Simulation summary

| compound | symmetry | case | functional | remark | result | experiment |
|---|---|---|---|---|---|---|
| Ba2AgAuO4 | C2/m, #12 | - | vdW-DF | - | cell volume per atom 19 Å³ per atom | - |
| hexagonal zinc telluride | P6_3mc, #186 | +1% isotropic strain within the (11-20) plane | HSE06 | - | calculated lowest direct bandgap 2.050 eV; strain energy per atom 1.637 meV/atom; average of the two in-plane principal stresses (tension taken as positive) 0.906 GPa | ZnTe (P63mc): band gap = 2.3 eV (nanostructure, micro-photoluminescence of single nanowires at room temperature) |
| Fr2NbSeI4Cl | I4mm, #107 | - | r2SCAN | - | crystal density 5.044 g/cm³; nearest-neighbor distance averaged over all atoms 2.962 Å; cell parameter a 8.168 Å; c-axis length 11.46 Å; average nearest-neighbor distance for chlorine atoms 2.538 Å; average nearest-neighbor distance for iodine atoms 2.839 Å | - |
| Mg3HgS4 | P-43m, #215 | at p = 2 GPa | DD-RSH-CAM | - | calculated bandgap energy 3.7 eV | - |
| LaTi2Ir3 | P4/mmm | - | LDA | doubtful: it includes the strain energy of another functional's geometry | formation energy -0.7 eV/atom | - |
| CaCu2SiO4 | I-42m | - | r2SCAN | doubtful | εs 15 | - |
| MoZrSnSe6 | R3, #146 | - | r²SCAN+rVV10 | - | lowest zone-center optical phonon frequency (negative if imaginary) 44.53 cm^-1 | - |
| Sc6BiAs2Se3 | C2/m, #12 | - | HSE06 | - | cell volume per atom 21 Å³ per atom | - |
| KRbSr2Bi2 | P4mm | - | LDA (VWN) | - | calculated bandgap energy 0.5 eV | - |
| SnPtS4 | P-3m1, #164 | uniaxially strained by +4.5% along [1-100] | PET-OMat-S+D3(BJ) (machine-learned potential) | - | cell volume per atom 20 Å³ per atom | - |
| V3Ni2 | I4/mmm, #139 | uniaxially strained by +2% along [001] | MEAM (force field) | - | strain energy per atom 3.997 meV/atom; tension-positive uniaxial stress 5.077 GPa | - |
| Sr2TlInCl6 | R3 | - | r2SCAN | - | conduction-band effective mass 0.89 m₀ | - |